Simulation summary

orthorhombic Cr2TaMoC4 (Pmm2, No. 25) by DFT (PBEsol) -> volume per atom 9 Å3/atom
orthorhombic GaInO3 (Cmcm, No. 63) by DFT (PBEsol) -> volume per atom 10 Å3/atom; vs experiment: GaInO3 (P63/mmc): volume = 11.42 Å³/atom (diffraction)
TaMoNi12Ga2 (I4/mmm) by DFT (PBEsol) -> formation energy from the elements -0.3 eV atom⁻¹
C2H5Cl (P21/c), at 1 GPa by r²SCAN+D3(BJ) -> lowest ω_opt(Γ) (< 0 if imaginary) 33.63 1/cm
ScBi4Se7 (P-3m1) by PET-MAD-S 1.6 (machine-learned potential) (remark: doubtful: it includes the strain energy of another functional's geometry) -> formation energy from the elements -0.7 eV atom⁻¹
KTmSe2 (R-3m) by SevenNet-l3i5 (machine-learned potential) -> bulk modulus B0 37 GPa
Y4SeO2 (R-3m) by DFT (LDA) -> electronic density of states near the Fermi level (within about 0.2 eV) 0.530 states/eV per atom
triclinic MgCdGe2As4 (P1, No. 1) by hybrid DFT (HSE06) -> calculated band gap Eg 1.0 eV
Sc5Bi4S (I4/mmm) by DFT (PBEsol) -> volume per atom 24 Å3/atom
monoclinic ordered BCl0.5Br2.5 (Pm, No. 6) by PET-OMat-S+D3(BJ) (machine-learned potential) -> formation energy from the elements -0.8 eV atom⁻¹
Zr2Ta2Se7Te (Pm) by PET-OMAD-S (machine-learned potential) (remark: doubtful: it includes the strain energy of another functional's geometry) -> formation energy from the elements -1.0 eV atom⁻¹
tetragonal In2SSe2 (I41md, No. 109), at 2 GPa by hybrid DFT (HSE06) -> calculated band gap Eg 2.4 eV
cubic TiCo (Pm-3m, No. 221), biaxially strained by +1% in the (110) plane by DFT (PBEsol) -> volume per atom 13 Å3/atom
trigonal Mn2GeBr6 (P-31m, No. 162), P-31m chemical order, 33% hetero-pairs by rev-vdW-DF2 -> formation energy from the elements -0.9 eV atom⁻¹
tetragonal BaZnO2 (P4/nmm, No. 129) by DFT (PBEsol) -> threshold energy for strong absorption (10 per micrometer) 3.500 eV, 589 nm reflectivity 15.63 %, refractive index n (λ = 589 nm) 2.308, k at 589 nm 0.000, refractive index n (λ = 193 nm) 2.553, k at 193 nm 1.207
orthorhombic Na2InGaTe4 (Amm2, No. 38) by MACE-MPA-0 (machine-learned potential) -> lowest ω_opt(Γ) (< 0 if imaginary) 26.19 1/cm